Simulation summary

In the lab, bulk MgTa2O6 (P42/mnm) shows a band gap of 4.28 eV (absorption edge in optical transmission). With DFT (LDA), we obtain for a (001)-oriented surface of tetragonal MgTa₂O₆ in P4₂/mnm, tetragonal (4.6 Å film) a calculated band-gap energy of 1.48 eV. With DFT (LDA), we obtain for rhombohedral Co₆NiPtSi₈ in R3, rhombohedral a calculated band-gap energy of 0.00 eV.